DFT results

GePb3C3Sn (R3m)
functional: PET-OMAD-S (machine-learned potential)
atomic volume: 20 A^3/atom

Nb6CN2 (P-31m)
functional: DFT-HSE06
atomic volume: 13 A^3/atom

AgZn2InSe4 (I-42m)
functional: DFT-r2SCAN
atomic volume: 25 A^3/atom

Al2Ga3P4Sb (R3m)
functional: DFT-r2SCAN
atomic volume: 22 A^3/atom

LaTaN2Te (P4mm)
functional: PET-OMat-S (machine-learned potential)
atomic volume: 21 A^3/atom

ZnCd2O3 (Cc)
functional: DFT-PBEsol
atomic volume: 14 A^3/atom

Hf3TaC4 (Pmmm)
functional: r2SCAN-L
atomic volume: 12 A^3/atom

SrTa2O6 (P4/mmm)
functional: DFT (LDA)
atomic volume: 13 A^3/atom
measured: SrTa2O6 (Pnma): volume 13.12 Å³/atom (diffraction)